Simulation summary

OFR2 run on NpAs₂ (P4/nmm) finished: net magnetic moment μ = 0.96 Bohr magnetons per atom
MACE-MPA-0 (machine-learned potential) run on TaV2Mn3 (P4/mmm), neutral V-on-Mn antisite (next to 6 Mn and 8 V), 24-atom cell, from the pure elements finished: E_form = 0.60 eV
HSE06 run on SrCaTe₄ (P4/nbm), neutral calcium on the tellurium site, cell size N_atoms = 24 finished: theoretical largest energy gap near the Fermi level = 0.987 eV, theoretical occupied-unoccupied gap = 0.987 eV
r²SCAN run on Ag₄Sn₃Se₈ (R3̄m) finished: D(E) averaged from about 0.4 eV below to about 0.4 eV above E_F = 0.245 states/eV per atom
HSE06 run on AgCuIn2Se4 (I-42m), (100) surface, 8.9 Å film finished: theoretical energy gap = 1.05 eV [expt.: AgCuIn2Se4 (alloy, I-42d): band gap = 1.09 eV (film, 300 K, optical transmission)]
sX-LDA run on Pt₂STe₃, freestanding sheet finished: E_vac − E_VBM = 5.06 eV
GGA-PBEsol run on Cu₅Si₂S₇ (P1), silver dopant on a copper site (site 3 of 3), 1 in every 10 substituted finished: D(E) averaged from about 0.4 eV below to about 0.4 eV above E_F = 0.412 states/eV per atom
HSE06 run on CsAuSe₃ (C2/c), (010) surface, 13.1 Å slab finished: theoretical minimum vertical band gap = 2.335 eV